DFT results

When Cd3Na2S4 [No. 215] is calculated with DFT (PBEsol), the B_0 is 42 GPa.
When Co3Nb [No. 221] (at the lattice parameters of NbZn3) is calculated with MACE-MPA-0 (machine-learned potential), the B_0 is 45 GPa.
When BiSb3Pb4O14 [R-3m] is calculated with MACE-MPA-0+D3(BJ) (machine-learned potential), the B_0 is 130 GPa.
When CsCl-type ZrRu (at the lattice parameters of CuZr) is calculated with DFT (PBEsol), the B_0 is 205 GPa.
When PtSnZr2S8 [No. 15] is calculated with PET-OMat-S (machine-learned potential), the B_0 is 35 GPa.
When ordered YIn0.5Al0.5N2 [No. 156] is calculated with PET-OMat-S (machine-learned potential), the B_0 is 117 GPa.
As measured, RuSrO3 (Pnma) has a bulk modulus of 171.5 GPa (polycrystal, speeds of sound). When cubic perovskite RuSrO3 is calculated with DFT (PBEsol), the B_0 is 173 GPa.
When Ga2InYO6 [No. 146] is calculated with DFT (PBEsol), the B_0 is 177 GPa.